First-principles data

| compound | space group | functional | calculated band gap [eV] | lab value |
|---|---|---|---|---|
| Os3TiSc2Bi3Rb2O18 | P3 | hybrid DFT (HSE06) | 1.4 | - |
| TcTiO4 | C2/m | DFT (r2SCAN) | 0.6 | - |
| FeZn3O4 | Pmn2_1 | r2SCAN+U | 0.2 | - |
| YScF6 | Pmn21 | DFT (r2SCAN) | 6.7 | - |
| Ba2GeTe2Se2 | Pnma | hybrid DFT (HSE06) | 1.7 | - |
| ZnO | F-43m | hybrid DFT (HSE06) | 2.4 | band gap = 3.27 eV (zinc blende) |
| NH4CrI3 | Cc | hybrid DFT (HSE06) | 2.4 | - |
| CuBa | P6_3/mmc | DFT (r2SCAN) | 0.0 | - |
| FeTe2 | Pa-3 | DFT (r2SCAN) | 0.0 | FeTe2 (Pnnm): band gap = 0.35 eV (electrical transport) |
| Sc2CaSrO5 | P4/mmm | DFT (r2SCAN) | 2.8 | - |
| Sc4B3Bi | Cmme | DFT (r2SCAN) | 0.0 | - |
| RaI2 | Fm-3m | hybrid DFT (HSE06) | 4.6 | - |
| Ga2Si2O7 | C2/m | DFT (r2SCAN) | 4.6 | - |
| GaAgSiO5 | C2/c | DFT (r2SCAN) | 0.9 | - |
| Nb4Zr3N8 | P2/m | hybrid DFT (HSE06) | 0.0 | - |
| Nb2VS4 | Pbcn | hybrid DFT (HSE06) | 0.4 | - |